Simulation summary

Within PBEsol, BaSrGe2Se4 (P2/m) is found to have a m$_{e}$* of 0.22 m_0.
tetragonal calcium tin oxide CaSnO$_{3}$ (#127) (using the CaZrO$_{3}$ cell parameters) was studied in mBJ, where its computed bandgap equals 3.33 eV. Measurements on unstrained CaSnO3 (Pnma) find a band gap of 4.4 eV (powder, diffuse reflectance).